DFT results

PuNCl in R3̄m, #166; r2SCAN+rVV10; volume per atom 19.8 Å3/atom
Ti₂TaO₆ in P4₂nm, #102; r2SCAN+U; volume per atom 11.1 Å3/atom
Rb₈I₃Br₄ in C2/m, #12; r2SCAN+rVV10; volume per atom 47.3 Å3/atom
RbTeF₆ in R3̄m, #166; DFT-r2SCAN; volume per atom 17.3 Å3/atom
Rb₆Cl₅ in C2/m, #12; r2SCAN+rVV10; volume per atom 38.9 Å3/atom
La6CuAg in I4/mmm; DFT-r2SCAN; volume per atom 32.2 Å3/atom
Nb in Im3̄m, #229; B3LYP; volume per atom 18.5 Å3/atom [measured: volume = 18.56 Å³/atom (diffraction)]
Fe₂PdO in Cm, #8; DFT-r2SCAN; volume per atom 13.0 Å3/atom